Calculated properties

Within PET-MAD-S 1.6 (machine-learned potential), Hf5Pt3 (space group P-4m2) (+1% uniaxial strain along [001]) (remark: without LO-TO splitting) is found to have a highest phonon wavenumber at q = 0 (without LO–TO splitting) of 226 cm⁻¹.
Within PBEsol, In3Al2P2As3 (space group Imm2) ([100]–[001] shear strain: +3%) (remark: without LO-TO splitting) is found to have a highest phonon wavenumber at q = 0 (without LO–TO splitting) of 394 cm⁻¹.
ordered AlP0.5As0.5 (space group P3m1) ((0001)-plane biaxial strain: -1.2%) was studied in r²SCAN (remark: without LO-TO splitting), where its highest phonon wavenumber at q = 0 (without LO–TO splitting) equals 428 cm⁻¹.
Within SevenNet-0 (machine-learned potential), BaSrGa2Ge2 (space group P4mm) (remark: without LO-TO splitting) is found to have a highest phonon wavenumber at q = 0 (without LO–TO splitting) of 119 cm⁻¹.
Within r²SCAN, stannite-type Cu2CdGeTe4 (under 1 GPa) (remark: without LO-TO splitting) is found to have a highest phonon wavenumber at q = 0 (without LO–TO splitting) of 228 cm⁻¹.
Within PET-OMat-S+D3(BJ) (machine-learned potential), Ca3Mg2Cu2As4 (space group P-3m1) (at the lattice parameters of Sr3Mg2Cu2As4) (remark: without LO-TO splitting) is found to have a highest phonon wavenumber at q = 0 (without LO–TO splitting) of 281 cm⁻¹.
Within HISS, SiS2 (space group Pna21) (+0.75% biaxial strain in the (001) plane) (remark: without LO-TO splitting) is found to have a highest phonon wavenumber at q = 0 (without LO–TO splitting) of 599 cm⁻¹. When unstrained SiS2 (bulk chain structure of edge-sharing tetrahedra, Ibam) is measured, the highest zone-centre phonon is 630 cm⁻¹ (Raman).
Within PBEsol, TiTaNbAl (space group F-43m) (at the lattice parameters of TiTaMoAl) (remark: without LO-TO splitting) is found to have a highest phonon wavenumber at q = 0 (without LO–TO splitting) of 331 cm⁻¹.
Within PBEsol, SrMg3SnN4 (space group Cm) ((001)-plane biaxial strain: +1.5%) (remark: without LO-TO splitting) is found to have a highest phonon wavenumber at q = 0 (without LO–TO splitting) of 698 cm⁻¹.
ZrIrCuIn (space group F-43m) was studied in MACE-MPA-0 (machine-learned potential) (remark: without LO-TO splitting), where its highest phonon wavenumber at q = 0 (without LO–TO splitting) equals 166 cm⁻¹.
KNa2Au3SbP (space group R3m) ((0001)-plane biaxial strain: +1.6%) was studied in r²SCAN (remark: without LO-TO splitting), where its highest phonon wavenumber at q = 0 (without LO–TO splitting) equals 331 cm⁻¹.
PbHg5Se2Te4 (space group Cm) (under 2 GPa) was studied in PET-OMat-S+D3(BJ) (machine-learned potential) (remark: without LO-TO splitting), where its highest phonon wavenumber at q = 0 (without LO–TO splitting) equals 187 cm⁻¹.
Within r²SCAN, In5GaAl2O12 (space group P1) (+1% biaxial strain in the (100) plane) (remark: without LO-TO splitting) is found to have a highest phonon wavenumber at q = 0 (without LO–TO splitting) of 711 cm⁻¹.
Within PET-OMat-S (machine-learned potential), Ti4RhCu (space group P4/mmm) (remark: without LO-TO splitting) is found to have a highest phonon wavenumber at q = 0 (without LO–TO splitting) of 326 cm⁻¹.
Within HSE06, kesterite-type Cu2ZnGeS4 ((110)-plane biaxial strain: +1.5%) (remark: without LO-TO splitting) is found to have a highest phonon wavenumber at q = 0 (without LO–TO splitting) of 375 cm⁻¹.
Within GFN1-xTB (tight binding), Mo3S5Te (space group Cm) (remark: doubtful: it relaxed to a cell whose proportions differ from the given one's by over 8%; without LO-TO splitting) is found to have a highest phonon wavenumber at q = 0 (without LO–TO splitting) of 390 cm⁻¹.